First-principles data

Ba2CaB2O6 (space group C2/m), (100) surface, film thickness 4.2 Å by PBEsol => mean nearest-neighbour distance 1.707 angstrom, z_max − z_min of the slab's atomic positions 3.922 angstrom, minimum nearest-neighbour distance 1.371 angstrom
GaAlO3 (space group R-3), N_O, with 16.7% nitrogen by PBE0@PBE (remark: doubtful) => calculated largest energy gap near the Fermi level 2.664 eV; vs measured: GaAlO3 (alloy, R-3c): band gap 6.45 eV (film, XPS energy-loss onset)
AlNi, (110)-oriented slab, film thickness ~10 Å by r2SCAN => DOS within ~0.2 eV of EF 0.475 states/eV per atom
Sb4SSe2Te3 (space group Cm) by r2SCAN+D3(BJ) (remark: doubtful: the gap is so narrow that the bands may be inverted) => mh* (harmonic average over directions) 0.174 m_0
ordered Sn0.75Si0.25C (space group P-43m) by PBE => V/N 14.7 Å³/atom
B20 RhGe by optB88-vdW (remark: doubtful) => DOS within ~0.4 eV of EF 0.320 states/eV per atom
ordered Si0.5Ge0.5 (space group P21) by r2SCAN => a 11.10 angstrom, unit cell dimension b 5.550 angstrom, c-axis lattice parameter 11.10 angstrom
CdAl2Se4 (space group Fd-3m), neutral V_Cd, 28-atom simulation cell by PBEsol => average outward displacement of the defect's nearest neighbors -0.073 angstrom, largest displacement of a host atom 0.083 angstrom
rutile TiO2 by HSE06 => calculated bandgap 3.39 eV; vs measured: band gap 3.0 eV (rutile, direct)
NaGa3 (space group Fm-3m) by MACE-MPA-0 (machine-learned potential) => V/N 20.4 Å³/atom
PdNiSi (space group P3m1), (11-20) surface, film thickness 5.9 Å by PBEsol => DOS within ~0.2 eV of EF 0.559 states/eV per atom
CrOCl (space group Pmmn), 2D slab, 2L by LDA+U => highest spin moment of any atom 3.015 μB
Ga3PAs2 (space group Pmn21) by WC (remark: doubtful: it includes the strain energy of another functional's geometry) => formation energy per atom -0.32 eV per atom
TiWSi4 (space group Amm2), (010) surface, film thickness 10.0 Å by r2SCAN (remark: doubtful: it includes the strain energy of another functional's geometry) => surface energy σ 1.79 J m⁻²
CoAg2Cu (space group P4mm), (110) surface, film thickness 7.7 Å by LDA => calculated bandgap 0.00 eV
NbV (space group Cmmm), (100) surface, film thickness 6.4 Å by PBE => DOS within ~0.2 eV of EF 1.522 states/eV per atom